## Ta2CrC3 in C2/m
SevenNet-l3i5 (machine-learned potential) results
lowest optical phonon at the zone centre (negative if imaginary): 67.76 cm⁻¹

## SnC in P6_3mc
DFT-PBEsol results
electron effective mass: 0.09 m_e

## half-Heusler ZrCoAs
SevenNet-0 (machine-learned potential) results
bulk modulus: 144 GPa

## CoBi2VO6 in C2/c
DFT-r2SCAN results
magnetic moment: 0.40 μB/atom

## ZrSn3C4 in P-43m
DFT-r2SCAN results
theoretical band gap: 2.09 eV

## Ga2AlN3 in I-4m2
DFT-PBEsol results
static dielectric constant: 9.7

## Ag6AlSn in Pmm2
DFT (LDA) results
volume: 16.6 Å³/atom

## Ta2Nb2VN5 in C2/m
DFT-PBE results
density of states within about 0.2 eV of the Fermi level: 0.466 states/eV per atom

## ordered GeS0.125Te0.875 in Pmmm
DFT-PBEsol results
volume: 24.9 Å³/atom

## rutile-type VF2, +1% equibiaxial strain in (001), other strain components zero
HSE03 results
theoretical band gap: 2.75 eV

## HfTi3O8 in C222
GW (G0W0@PBEsol) results
theoretical band gap: 3.88 eV

## Sr2TiRuO6 in P4/mmm, ε_biax = +2.4% in the (100) plane
DFT-PBEsol results
density of states within about 0.2 eV of the Fermi level: 0.332 states/eV per atom
spin polarisation near the Fermi level: 13.25 %
largest spin moment on one atom: 0.359 μB

## ordered Ge0.375Si0.625 in Cmm2, +1.6% strain along the [010] axis, no transverse cell relaxation
MACE-MPA-0 (machine-learned potential) results
remark: without LO-TO splitting
highest zone-center phonon: 399 cm-1

## ordered Ge0.5Si0.5O2 in C222_1
DFT-PBEsol results
remark: doubtful: it includes the strain energy of another functional's geometry
formation energy: -2.18 eV/atom

## ordered CdS0.5Se0.5 in P3m1, [0001] axis strained uniaxially by +1%
DFT-PBEsol results
lattice constant a: 4.190 Å
lattice constant c: 6.935 Å
density: 5.289 g/cm³
mean distance to the nearest neighbour: 2.551 Å
shortest distance from Cd to its first shell of neighbours: 2.526 Å
longest distance from Cd to its first shell of neighbours: 2.641 Å

## SiO2 in I4_1/amd, P = 9 GPa
GW (G0W0@PBE) results
theoretical smallest direct gap: 10.50 eV
experimental value: SiO2 (P42/mnm) at ambient pressure: optical gap 8.75 eV (single crystal, 290 K, optical absorption threshold)

## β-Fe2PO5
DFT-PBEsol results
volume: 11.1 Å³/atom
experimental value: volume 11.08 Å³/atom (293 K, diffraction)

## Mo2Re in Fmmm, +2% biaxial strain in the (001) plane
LDA (VWN) results
density of states within about 0.2 eV of the Fermi level: 0.904 states/eV per atom
mean Fermi velocity: 6.386 10⁵ m/s

## LiIrAu in Imma
PET-OMat-S (machine-learned potential) results
formation energy: -0.08 eV/atom

## ordered Sn0.5Si0.5C in P3m1
DFT-PBEsol results
formation energy: 0.41 eV/atom

## WMn in R-3m
DFT-r2SCAN results
remark: not the ground state
magnetic moment: 1.19 μB/atom

## ordered Sn0.1Si0.9 in I-4m2, [001] axis strained uniaxially by -0.5%
PBE0 results
theoretical band gap: 1.47 eV

## ZrVN2 in P4/mmm
MACE-MPA-0 (machine-learned potential) results
volume: 10.8 Å³/atom

## GaN in P6_3/mmc
DFT-PBE results
volume: 11.7 Å³/atom
experimental value: GaN (P63mc): volume 11.52 Å³/atom (diffraction)

## half-Heusler ScPdSb in F-43m
DFT-PBEsol results
density: 7.285 g/cm³
mean distance to the nearest neighbour: 2.724 Å
lattice constant a: 6.292 Å
mean distance from the Pd site to its 8 nearest neighbours: 2.724 Å

## GeHfO3 in Pm-3m
DFT-PBE results
density: 7.232 g/cm³
mean distance to the nearest neighbour: 2.217 Å
lattice constant a: 4.095 Å
mean distance from the Ge site to its 12 nearest neighbours: 2.896 Å

## ordered SrZr0.5Ti0.5O3 in Pmm2
DFT-PBE results
remark: doubtful
hole mass (harmonic mean over directions): 1.463 m_e

## WReO6 in Pmma, [100] axis strained uniaxially by +2%
PET-OMAD-S (machine-learned potential) results
volume: 13.6 Å³/atom

## NaCa3VO6 in R-3c
PBE+U results
lattice constant a: 9.190 Å
lattice constant c: 11.19 Å

## LuTaO4 in P-4m2, P = 9 GPa
PBE0@PBE results
theoretical band gap: 5.20 eV

## NbVO5 in Cm
DFT-r2SCAN results
remark: doubtful: it includes the strain energy of another functional's geometry
formation energy: -2.57 eV/atom

## pyrite-type PtP2 in Pa-3, +3% biaxial strain in the (001) plane
DFT-r2SCAN results
electron effective mass: 0.20 m_e